DFT results

HSE12s run on LaRhAl4Si2 (space group P4/mmm) (remark: doubtful: the k-mesh, or the interpolation on it, may be too coarse) finished: electronic density of states near the Fermi level (within about 0.2 eV) = 0.216 states/eV per atom
DFT (r2SCAN) run on trigonal HfTiGe2C4 (space group P3m1, no. 156), on the lattice of HfTiSi2C4 finished: lowest optical phonon frequency at Γ (imaginary shown as negative) = 34.99 cm⁻¹, direction-averaged optical dielectric constant = 11.38, orientationally averaged refractive index in the long-wavelength limit = 3.374
PET-OMat-S (machine-learned potential) run on tetragonal YIr2B2C (space group I4/mmm, no. 139) finished: elastic modulus C44 = 28.09 GPa, polycrystalline Poisson's ratio ν (Hill average) = 0.377, longitudinal wave velocity of the polycrystalline aggregate = 5.240 km s⁻¹, polycrystalline transverse sound velocity = 2.332 km s⁻¹, Debye temperature (elastic) = 336.2 K
DFT (PBEsol) run on cubic RuCoGaGe (space group F-43m, no. 216) finished: Debye temperature (elastic) = 337.2 K
rev-vdW-DF2 run on orthorhombic ScBa2TaO6 (space group Amm2, no. 38) (remark: doubtful: it includes the strain energy of another functional's geometry) finished: heat of formation = -3.41 eV per atom
PET-OMat-S (machine-learned potential) run on hexagonal Ta4InGeN2 (space group P-6m2, no. 187) finished: lowest optical phonon frequency at Γ (imaginary shown as negative) = 57.95 cm⁻¹
DFT (r2SCAN) run on SrLa2ZrO6 (space group R3) finished: static dielectric constant = 19.1
DFT (PBEsol) run on Zr4B2TeSe (space group P-6m2) finished: resistivity ρ at 300 K = 40.5 μΩ·cm
vdW-DF3-opt1 run on BaCaAs2 (space group P-6m2) finished: elastic modulus C44 = 29.19 GPa, polycrystalline Poisson's ratio ν (Hill average) = 0.268, longitudinal wave velocity of the polycrystalline aggregate = 4.140 km s⁻¹, polycrystalline transverse sound velocity = 2.331 km s⁻¹, Debye temperature (elastic) = 246.7 K
PET-OMAD-S+D3(BJ) (machine-learned potential) run on rock-salt AlN, -2% biaxial strain in the (110) plane finished: elastic strain energy = 14.63 meV atom⁻¹, average in-plane stress (tensile positive) = -14.85 GPa
DFT (PBEsol) run on monoclinic Ba8Si3GeO16 (space group Pm, no. 6) finished: mean atomic volume = 15.9 Å³/atom
DFT (PBEsol) run on orthorhombic Cu2HgSnSe2Te2 (space group Fmm2, no. 42) finished: B0 = 56 GPa
MACE-MPA-0 (machine-learned potential) run on orthorhombic TiW3CN3 (space group Amm2, no. 38) finished: B0 = 429 GPa
hybrid DFT (HSE06) run on tetragonal Zr2ZnAl (space group I4/mmm, no. 139) finished: electronic density of states near the Fermi level (within about 0.2 eV) = 0.616 states/eV per atom, Fermi-surface average of vF = 4.338 10⁵ m/s
RS-DDH run on trigonal Cd3Hg2Zn3S8 (space group P3m1, no. 156), at 3 GPa finished: theoretical smallest direct gap = 1.789 eV
PBEsol+D3 run on Cd4MgS4Se (space group R3m), +2.4% biaxial strain in the (11-20) plane finished: elastic strain energy = 7.874 meV atom⁻¹, average in-plane stress (tensile positive) = 2.217 GPa
DFT (PBEsol) run on hexagonal ordered Ta0.5Nb0.5N (space group P-6, no. 174) finished: B0 = 320 GPa
PET-MAD-S 1.6 (machine-learned potential) run on tetragonal Ni2B (space group I4/mcm, no. 140), +2% biaxial strain in the (001) plane finished: elastic strain energy = 7.914 meV atom⁻¹, average in-plane stress (tensile positive) = 7.386 GPa
hybrid DFT (HSE06) run on cubic TiCoCuIn (space group F-43m, no. 216) finished: lowest optical phonon frequency at Γ (imaginary shown as negative) = 99.31 cm⁻¹
DFT (LDA) run on tetragonal GaAl2P2Sb (space group I-4m2, no. 119) finished: theoretical VBM–CBM gap = 0.94 eV
DFT (LDA) run on tetragonal BaAgO2 (space group P4/mmm, no. 123) finished: heat of formation = -1.79 eV per atom
DFT (r2SCAN) run on Co8SnGe (space group C2/m) (remark: without LO-TO splitting) finished: ω_max(Γ) = 318 cm⁻¹
rVV10 run on triclinic CuAgSe4O10 (space group P-1, no. 2) finished: B0 = 27 GPa
PET-OMat-S (machine-learned potential) run on tetragonal Ti3Pt4 (space group I4/mmm, no. 139) finished: VRH shear modulus G = 57.01 GPa, E_Hill = 154.1 GPa, elastic modulus C11 = 201.6 GPa, elastic modulus C12 = 163.6 GPa, elastic modulus C13 = 143.5 GPa, elastic modulus C33 = 258.1 GPa
DFT (r2SCAN) run on fluorite-type AuIn2, +0.5% biaxial strain in the (110) plane finished: calculated density = 9.934 g cm⁻³, average nearest-neighbour interatomic distance = 2.846 Å, shortest In–X distance (X in the first shell) = 2.846 Å, longest In–X distance (X = first-shell neighbor) = 2.855 Å, lattice strain perpendicular to the (110) planes = -0.652 % [lab value: unstrained AuIn2 (Fm-3m): density 10.3 g/cm³]
DFT (r2SCAN) run on Mg2Pb3S3Se2 (space group R-3m), +2% biaxial strain in the (10-10) plane, other dimensions held (remark: without LO-TO splitting) finished: ω_max(Γ) = 293 cm⁻¹
DFT (LDA) run on orthorhombic ordered Cd0.25Mg0.75Te (space group Pmm2, no. 25) finished: theoretical VBM–CBM gap = 1.64 eV [lab value: Cd0.25Mg0.75Te (alloy, F-43m): band gap 2.8 eV (film)]
MVS run on monoclinic AuGeAs2 (space group C2/m, no. 12), +1.5% biaxial strain in the (010) plane, other dimensions held finished: theoretical VBM–CBM gap = 0.00 eV
Stillinger-Weber (force field) run on Cd3HgZn2Se6 (space group Cm) finished: VRH shear modulus G = 27.46 GPa, E_Hill = 71.06 GPa, highest phonon frequency at q = 0 for the cell used in the calculation = 313.0 cm⁻¹, mixing energy relative to Hg2ZnSe3 and Cd2ZnSe3 in the P3m1 structure = 0.211 meV atom⁻¹, polycrystalline Poisson's ratio ν (Hill average) = 0.294, longitudinal wave velocity of the polycrystalline aggregate = 3.932 km s⁻¹
PET-OMat-S (machine-learned potential) run on rhombohedral Hf2Mn3Ga (space group R-3m, no. 166) finished: lowest optical phonon frequency at Γ (imaginary shown as negative) = 120.0 cm⁻¹
hybrid DFT (HSE06) run on tetragonal MnFeAl2 (space group P4/mmm, no. 123), +2% biaxial strain in the (100) plane, other dimensions held finished: electronic density of states near the Fermi level (within about 0.2 eV) = 0.328 states/eV per atom, spin polarisation in the vicinity of the Fermi level = -39.96 %, maximum local spin moment = 3.706 μ_B, elastic strain energy = -13.46 meV atom⁻¹, average in-plane stress (tensile positive) = -0.277 GPa
PET-OMat-S (machine-learned potential) run on tetragonal ScZrCoZn (space group P4mm, no. 99) finished: mean atomic volume = 17.3 Å³/atom